When Ga₂Al₅P₄Sb₃ in R3m, No. 160 (+4.5% biaxial strain in the (11-20) plane) is calculated with SevenNet-l3i5 (machine-learned potential), the strain-induced change in total energy is 33.73 meV atom⁻¹ and the ⟨σ∥⟩ (tension positive) is 4.640 GPa. When ordered AlAs₀.₅Sb₀.₅ in P4̄m2, No. 115 (-2.4% biaxial strain in the (001) plane) is calculated with DFT-HSE06, the wavenumber of the lowest-lying optical phonon at the Brillouin zone centre (negative if imaginary) is 82.31 cm-1. When PdAg in Pmmn, No. 59 is calculated with AM05, the electronic density of states near the Fermi level (within about 0.2 eV) is 0.578 states/eV per atom and the avg. Fermi velocity vF is 4.227 10⁵ m/s. As measured, unstrained Cu2ZnGeS4 (I-4) has a band gap of 2.25 eV (single crystal, spectroscopic ellipsometry at room temperature). When kesterite Cu₂ZnGeS₄ (-3% biaxial strain in the (110) plane) is calculated with PBE0-1/3, the calculated lowest direct bandgap is 3.457 eV. We ran DFT-r2SCAN on ordered Mg₀.₇₅Hg₀.₂₅S₀.₂₅Se₀.₇₅ in Amm2, No. 38 and found that its formation energy per atom is -1.18 eV atom⁻¹. We ran rVV10 on ScAs3S6 in R3m (remark: without LO-TO splitting) and found that its ω_max(Γ) is 348 cm-1. We ran DFT-PBEsol on SnGe4C in P3m1 and found that its electronic density of states near the Fermi level (within about 0.2 eV) is 0.213 states/eV per atom, its G_VRH is 35.51 GPa, its E_VRH is 91.09 GPa, its c11 is 107.7 GPa, its c12 is 48.81 GPa and its c13 is 40.10 GPa. We ran DFT-r2SCAN on Hf₂MoNi in P4/mmm, No. 123 (remark: doubtful: differences from other cells or methods may come from unequal k-meshes, smearings or other settings; without LO-TO splitting) and found that its ω_max(Γ) is 203 cm-1. When CuInGeS4 in I-4 (+3% biaxial strain in the (100) plane) is calculated with DFT-PBEsol, the wavenumber of the lowest-lying optical phonon at the Brillouin zone centre (negative if imaginary) is 79.20 cm-1. When NaAgPtCl₆ in P312, No. 149 is calculated with DFT-r2SCAN, the CBM effective mass is 1.77 m_0. When NbNi in P4/mmm, No. 123 is calculated with AM05, the mean atomic volume is 13.9 Å^3/atom. We ran DFT-HSE06 on LiCeS2 in R-3m and found that its net magnetic moment μ is 0.25 μB/atom. We ran rVV10 on TiSn2S6 in C2/m and found that its formation energy per atom is -0.76 eV atom⁻¹. We ran optB86b-vdW on hcp Cd (at 3 GPa) and found that its in-plane ρλ product is 12.76 10⁻¹⁶ Ω m² and its product of resistivity and electron mean free path along the c direction is 10.71 10⁻¹⁶ Ω m². When ordered Ca₀.₅Sr₀.₅F in R3̄m, No. 166 is calculated with DFT-PBEsol, the mean atomic volume is 21.8 Å^3/atom. We ran DFT-r2SCAN on Cu₃Co in Pmmm, No. 47 and found that its Poisson's ratio νH in the Hill approximation is 0.336, its isotropic aggregate VP is 5.014 km s⁻¹, its transverse acoustic velocity vT in polycrystalline form is 2.490 km s⁻¹ and its Debye temperature ΘD from the average sound velocity is 369.2 K. We ran DD-r2SCANH on ordered Cs₁.₅Rb₀.₅AuP in Pm, No. 6 and found that its calculated lowest direct bandgap is 1.812 eV. We ran r2SCAN+D3(BJ) on NbP₂ in C2/m, No. 12 (+1% biaxial strain in the (001) plane, other dimensions held) and found that its strain-induced change in total energy is 3.865 meV atom⁻¹ and its ⟨σ∥⟩ (tension positive) is 3.806 GPa. We ran DFT-r2SCAN on B2AsN in P-4m2 (+1% biaxial strain in the (001) plane) and found that its wavenumber of the lowest-lying optical phonon at the Brillouin zone centre (negative if imaginary) is 320.2 cm-1. When Hg₄Zn₂S₃Se₃ in P3m1, No. 156 (-1.5% biaxial strain in the (0001) plane) is calculated with Stillinger-Weber (force field), the strain-induced change in total energy is 3.989 meV atom⁻¹ and the ⟨σ∥⟩ (tension positive) is -1.709 GPa. When In₂GaAl₃P₆ in P31m, No. 157 is calculated with DFT-HSE06, the calculated Eg is 2.25 eV. When La₃CoSn in Pm3̄m, No. 221 is calculated with SevenNet-l3i5 (machine-learned potential), the formation energy per atom is -0.48 eV atom⁻¹. We ran DFT-HSE06 on Zn₄Cd₂Te₅Se in Cm, No. 8 and found that its calculated Eg is 1.62 eV. When InGa₂AsSb₂ in P3m1, No. 156 (-1.5% biaxial strain in the (10-10) plane) is calculated with DFT-HSE06, the wavenumber of the lowest-lying optical phonon at the Brillouin zone centre (negative if imaginary) is 36.08 cm-1. When IrCo₃Si₄ in R3, No. 146 is calculated with PBEsol+DMFT, the calculated Eg is 0.00 eV. We ran HISS on VMoF₆ in R3̄, No. 148 (+2.25% uniaxial strain along [11-20], other dimensions held) and found that its net magnetic moment μ is 0.62 μB/atom. We ran DFT-PBEsol on GaAl₂N₃ in P3̄m1, No. 164 (+2% uniaxial strain along [11-20]) and found that its strain-induced change in total energy is 4.795 meV atom⁻¹ and its applied uniaxial stress (σ > 0 for tension) is 9.030 GPa. We ran DFT-PBEsol on VCo₂Zn in I4/mmm, No. 139 and found that its electronic density of states near the Fermi level (within about 0.4 eV) is 0.838 states/eV per atom, its spin polarisation near the Fermi level is 33.74 %, its maximum zone-centre phonon frequency ω_max of the modelled cell is 284.2 cm-1 and its maximum spin magnetic moment on a single atom is 0.524 μ_B. When YSc₂In₃Se₆ in C2/m, No. 12 is calculated with DFT-r2SCAN (remark: without LO-TO splitting), the ω_max(Γ) is 249 cm-1. When Cu₂ZnCl₄ in P4̄2m, No. 111 (on the lattice of Cu2ZnBr4) is calculated with revTPSS, the calculated lowest direct bandgap is 1.227 eV. When In3AlAs2Sb2 in Fmm2 is calculated with PET-OMAD-S (machine-learned potential), the formation energy per atom is -0.15 eV atom⁻¹. We ran DFT-PBEsol on Y₂ScRh₃Ni₃In₃ in Imm2, No. 44 (+1% biaxial strain in the (010) plane) and found that its mean atomic volume is 16.8 Å^3/atom.